Computed values

| compound | space group | system | method | remark | electron affinity [eV] | experiment |
|---|---|---|---|---|---|---|
| S2Se4Sn3 | Cm | 2D slab, 1 layer | PBE+D3(BJ) | doubtful | 5.09 | - |
| Bi3SbTe6 | - | neutral Sb antisite on the Bi site (site 2 of 3) in a sheet, 20-atom cell | PBEsol | - | 4.61 | - |
| MgTe3Zn2(100) surface | Imm2 | 6.5 Å film | HSE06@PBE | - | 3.39 | - |
| InSc2N3 | Immm | (001) surface, 9.6 Å film | LDA | - | 3.46 | - |
| BiGeSbTe4 | R3m | 2D slab, 1 layer | rev-vdW-DF2 | doubtful | 4.38 | - |
| BiSb5Te9 | Cm | 2D slab, 1 layer | rev-vdW-DF2 | - | 4.50 | - |
| molybdomenite (O3PbSe) | - | 2D slab, 1 layer | LDA | - | 2.44 | - |
| Ga2TeSe | R3m | sheet, 2 layers | r²SCAN+D4 | doubtful | 3.70 | - |
| GaSe | - | 2D slab | r²SCAN+D4 | - | 3.48 | - |
| Li2TaNbO6 | R-3 | (11-20) surface, 5.2 Å film | vdW-DF-C09 | - | 3.48 | - |
| wurtzite OZn(10-10) surface | - | 14.2 Å film | HSE06@PBE | - | 4.93 | electron affinity = 4.6 eV ((10-10) face) |
| bulk Janus 3R-MoSSe | - | 2D slab, 2 layers | LDA | doubtful | 5.16 | - |
| zinc-blende GaP(110) surface | F-43m | 3.8 Å film | WC | - | 3.81 | electron affinity = 3.45 eV (single crystal, (110) face, cleaved surface, approximate preliminary value, photoemission) |
| BaClSb(010) surface | Cc | 5.3 Å film | PBEsol | doubtful: the cells may differ in a second way, such as a distortion that only some of them made, so their differences needn't come from the stated change | 4.04 | - |
| InGaS2 | Pmn21 | (100) surface, 5.7 Å film | PBEsol | - | 5.00 | - |
| scheelite-type INaO4(001) surface | - | 5.7 Å film | r2SCAN | - | 5.50 | - |